Simulation summary

[PET-OMat-S (machine-learned potential)] HfTi [C2]: volume per atom = 20.0 Å^3/atom
[AM05] vacancy-ordered double perovskite rubidium hexabromotellurate, Cs_Rb defect, 1 of 8 replaced: substitutional energy = -0.32 eV
[optB88-vdW] Al3PAs2 [P3m1], (11-20)-oriented surface, slab thickness = 4.0 Å: ionization potential (IP) = 6.06 eV
[PBE] Al2AsP [P-4m2]: a-axis lattice constant = 3.975 Å, unit cell dimension c = 5.605 Å
[r²SCAN] antiferrodistortive STO, (100)-oriented surface, slab thickness = 8.3 Å: calculated VBM–CBM gap = 2.76 eV [experiment: bulk SrTiO3 (perovskite, I4/mcm): band gap 3.26 eV (single crystal, 3 K, optical absorption)]
[SevenNet-l3i5 (machine-learned potential)] In2Ga3N5 [R3m], neutral Ga_In defect (site 1 of 2), relative to the pure elements, supercell of 30 atoms: formation enthalpy = -1.37 eV
[r²SCAN] Zr2CrB2 [P4/mbm], substitutional vanadium impurity at the Zr site, 1 of 12 replaced (remark: not the ground state; doubtful: it includes the strain energy of another functional's geometry): substitutional energy = 0.36 eV
[HSE06] Zn6S3SeTe2 [Pmm2]: calculated maximum bandgap in the neighbourhood of the Fermi energy = 2.197 eV, calculated ε(lowest unoccupied) − ε(highest occupied) = 2.197 eV
[HSEsol] bismuth(III) selenide, neutral Vac_Bi defect in a sheet, 35-site supercell (remark: doubtful): E_vac − E_CBM = 6.42 eV
[WC] sodium chloride, (110)-oriented surface, slab thickness = 11.9 Å: E_vac − E_CBM = 1.91 eV [experiment: NaCl (Fm-3m): electron affinity 0.5 eV]
[PBEsol] Na2Cd3SeS3 [R3m]: D_calc = 4.070 g/cm³, average nearest-neighbor distance ⟨d_NN⟩ = 2.605 Å, a-axis lattice constant = 8.692 Å, unit cell dimension c = 10.45 Å, average distance from S to its 5 nearest neighbors = 2.613 Å, average distance from Se to its 5 nearest neighbors = 2.714 Å
[PBE+D3(BJ)] Sn2S3Se [P3m1]: a-axis lattice constant = 3.714 Å, unit cell dimension c = 11.78 Å
[LDA] face-centered cubic tin, (110)-oriented surface, slab thickness = 8.5 Å: surface energy γ = 0.54 J/m^2 [experiment: Sn (I41/amd): mean surface energy 0.685 J/m² (at the melting point)]
[HSE06@PBE] alpha-quartz GeO2 [P3121], (0001) surface, 5.6 Å film: calculated VBM–CBM gap = 3.92 eV [experiment: bulk GeO2 (hexagonal, quartz type, P3121): band gap 6.6 eV]
[SevenNet-0 (machine-learned potential)] cubic perovskite yttrium orthoaluminate: volume per atom = 10.3 Å^3/atom [experiment: YAlO3 (P63/mmc): volume 12.34 Å³/atom (diffraction)]
[PBEsol] MgZnO2 [R-3m], neutral F interstitial, 28-atom cell: net μ_spin per cell = 1 Bohr magnetons, maximum atom-resolved spin moment = 0.581 Bohr magnetons
[PET-OMat-S (machine-learned potential)] NiCu5 [C2/m]: volume per atom = 11.6 Å^3/atom
[PBE+D3(BJ)] ZnI2O6 [P3], neutral I vacancy (site 2 of 2), 27-atom cell, from the pure elements: formation enthalpy = 7.17 eV
[r²SCAN] MgCdTe2 [R3m], (11-20)-oriented surface, slab thickness = 4.6 Å: E_vac − E_CBM = 3.08 eV
[PBEsol] YSc2InN4 [I4/mmm] (remark: doubtful: two programs disagree under PBEsol): reciprocal of the direction-averaged inverse hole effective mass = 0.430 m₀
[PBE] ZrPtSi [Pnma], (010) surface, 5.9 Å film: E_vac − E_F = 4.39 eV
[PBE] In3GaSb4 [Cm], (010) surface, 11.6 Å film: E_vac − E_CBM = 4.04 eV
[PBEsol] platinum diarsenide [P-3m1], (10-11)-oriented surface, slab thickness = 15.7 Å: average DOS within approximately ±0.2 eV of the Fermi level = 0.475 states/eV per atom
[RPBE] TiVO4, nanosheet: calculated VBM–CBM gap = 0.00 eV
[MACE-MPA-0 (machine-learned potential)] HfMoN2 [P-6m2], (11-20)-oriented surface, slab thickness = 9.1 Å: surface energy γ = 1.08 J/m^2
[PBE+D3(BJ)] Zn2Sn2Se3Te3 [Cm], nanosheet, 1L: average nearest-neighbor distance ⟨d_NN⟩ = 2.597 Å, vertical distance between the top and bottom atoms = 5.301 Å, a-axis lattice constant = 3.959 Å, b-axis length = 9.968 Å
[PBE+D3(BJ)] Hf2ZrS6 [C2/m] (remark: doubtful): m_e* = 0.58 m₀
[PBE+D3(BJ)] indium phosphide: volume per atom = 26.0 Å^3/atom [experiment: volume 25.03 Å³/atom (diffraction)]
[PET-OMat-S (machine-learned potential)] GaAlAsSb [P3m1], (11-20)-oriented surface, slab thickness = 8.3 Å: surface energy γ = 0.45 J/m^2
[PET-OMAD-S (machine-learned potential)] SnS [Pnma], (010) surface, 8.0 Å film: surface energy γ = 0.40 J/m^2
[PBEsol] PrCuAl3 [I4mm], (100)-oriented surface, slab thickness = 4.2 Å: magnetic moment per atom = 0.45 Bohr magnetons per atom
[vdW-DF-cx] AgPS3 [C2/m], (110)-oriented surface, slab thickness = 17.0 Å: E_vac − E_CBM = 4.11 eV